First-principles data

orthorhombic dipotassium chromate (K₂CrO₄) [Cmcm, #63] (in the Ag₂CrO₄ lattice) was studied in DFT (PBEsol) (remark: without LO-TO splitting), where its top optical phonon equals 1063 cm⁻¹. Within DFT (PBE), tetragonal NiCo₄Fe₅ [P4/mmm, #123] is found to have a spin polarisation near the Fermi level of -67.71 % and a largest spin moment on one atom of 2.803 μB. Within DFT (r2SCAN), orthorhombic B₃PAs₂ [Imm2, #44] (+0.8% equibiaxial strain in (100)) is found to have a volume of 13 Å³ per atom. tetragonal AlRu₂Nb [P4/mmm, #123] (+4.5% [110]/[001] shear strain) was studied in revPBE, where its lowest optical phonon at the zone centre (negative if imaginary) equals 155.3 cm⁻¹. Within HSE06@PBE, γ-gallium monoselenide [R3m, #160] is found to have a calculated band gap of 1.4 eV. Experiment gives it a band gap of 2.1 eV (Photoluminescence). trigonal Zr₂NbO₆ [P3̄m1, #164] was studied in MACE-MPA-0 (machine-learned potential), where its lowest optical phonon at the zone centre (negative if imaginary) equals 89.46 cm⁻¹. zinc-blende HgSe [F-43m] (-1.2% biaxial strain in the (001) plane) was studied in DFT-LDA (remark: without LO-TO splitting), where its top optical phonon equals 143 cm⁻¹. As measured, unstrained HgSe (F-43m) has a highest zone-centre phonon of 132 cm⁻¹ (far-infrared reflectivity). Cd4SSe2Te [Cm] was studied in DFT (PBEsol), where its calculated smallest direct gap equals 0.343 eV.